formula, space group, case, experiment, functional, remark, result
wurtzite GaN, -, starting prototype: wurtzite, -, PET-OMat-S (machine-learned potential), doubtful: it includes the strain energy of another functional's geometry, relative energy vs. the P63mc polymorph -279.8 meV atom⁻¹
AgBiCl4, #12, -, -, SevenNet-l3i5+D3(BJ) (machine-learned potential), -, average volume per atom 27 Å³/atom
ordered W0.5Mo0.5O2, #187, -, -, rev-vdW-DF2, -, average volume per atom 12 Å³/atom
Cl6Rb2WZr, #164, -, -, MACE-MPA-0 (machine-learned potential), doubtful: it relaxed to a cell whose proportions differ from the given one's by over 8%, elastic stiffness c44 7.42 GPa; Poisson's ratio (Voigt–Reuss–Hill average) 0.328; polycrystalline P-wave velocity 3.159 km s⁻¹; polycrystalline transverse sound velocity 1.598 km s⁻¹; ΘD (elastic) 179.3 K
chalcopyrite AgAlTe2, -, -, volume 29.31 Å³/atom (diffraction), revTPSS, -, average volume per atom 30 Å³/atom
AuSn2, Pbca, -, -, PBE, -, largest Au–ligand distance in the first coordination shell 2.878 Å
O6Pb2SeTe, #6, -3% strain applied along the [010] axis, -, PBE0@PBE, -, calculated minimum direct band gap 4.497 eV
wurtzite GaSb, #186, -, "GaSb (P63mc): band gap 0.84 eV (nanostructure, monochromated valence EELS onset)", PBEsol+D4, doubtful: the gap is so narrow that the bands may be crossed or inverted, calculated minimum direct band gap 0.115 eV
InGa2As3, Imm2, +3% uniaxial strain along [001], -, SevenNet-0 (machine-learned potential), -, average volume per atom 26 Å³/atom
Pb2ZrTiO6, P4mm, -3% uniaxial strain along [001], "PbZr0.5Ti0.5O3 (alloy, P4mm): refractive index 2.54 (film, ellipsometry at 633 nm); PbZr0.5Ti0.5O3 (perovskite, P4mm): electronic permittivity 5.64 (film, spectroscopic ellipsometry)", PBE, -, minimum optical phonon frequency ω_min at the Γ point (imaginary modes negative) 39.58 1/cm; one-third of the trace of the high-frequency dielectric tensor 6.347; orientationally averaged refractive index in the long-wavelength limit 2.519; birefringence (ne − no) -0.084
ferroelectric orthorhombic HfO2, -, under biaxial strain of +2.4% in the (010) plane, unstrained HfO2 (phase not stated): band gap 5.65 eV (300 K), GW (G₀W₀@PBE), -, calculated band gap 6.0 eV
rock-salt LaTe, -, under biaxial strain of -0.75% in the (110) plane, -, r2SCAN+rVV10, -, average DOS within approximately ±0.2 eV of the Fermi level 0.672 states/eV per atom; ⟨vF⟩ 6.665 10⁵ m/s
Al2As2BiIn, #156, -, -, LDA, -, formation energy -0.2 eV/atom
NbO8TaV2, #12, -, -, PET-OMat-S (machine-learned potential), without LO-TO splitting, ω_max(Γ) 759 1/cm
O4VW, #10, -, -, PBE, -, shortest V–neighbor distance in the first coordination shell 1.981 Å; largest V–ligand distance in the first coordination shell 2.000 Å
Chevrel-phase Mo6NaSe8, -, -, "volume 20.66 Å³/atom (300 K, diffraction)", PBEsol, -, average volume per atom 20 Å³/atom
L12 Al3Sc, -, "+1.5% biaxial strain in (001), no Poisson relaxation", -, PBE, -, "average DOS within approximately ±0.2 eV of the Fermi level 0.349 states/eV per atom; ⟨vF⟩ 6.831 10⁵ m/s; strain energy per atom 4.882 meV atom⁻¹; average in-plane normal stress (+ tensile, − compressive) 2.999 GPa"
Cr2NbO8Ti, #65, -, -, PET-OMat-S (machine-learned potential), -, minimum optical phonon frequency ω_min at the Γ point (imaginary modes negative) -150.4 1/cm
CuGe2Ir, #58, -, -, PBE, -, calculated band gap 0.0 eV
MoTe2, -, 2D sheet, -, PBE0@PBE, -, calculated minimum direct band gap 2.333 eV
ordered Hf0.5Zr0.5O2, #115, +2.4% strain applied along the [001] axis, -, revPBE, -, "strain energy per atom 4.316 meV atom⁻¹; σ (uniaxial, tension positive) 4.759 GPa"
Ga2InN3, #186, "ε = +3% along [11-20], all other strain components zero", -, GFN1-xTB (tight binding), -, "strain energy per atom 5.636 meV atom⁻¹; σ (uniaxial, tension positive) 4.130 GPa"
2H delafossite CuInO2, -, -, CuInO2 (R-3m): volume 13.60 Å³/atom (diffraction), r2SCAN, -, average volume per atom 14 Å³/atom
GaIr2Sb, #187, "+4.5% shear, axes [11-20] and [1-100]", -, PBEsol, -, average DOS within approximately ±0.2 eV of the Fermi level 0.404 states/eV per atom; ⟨vF⟩ 7.218 10⁵ m/s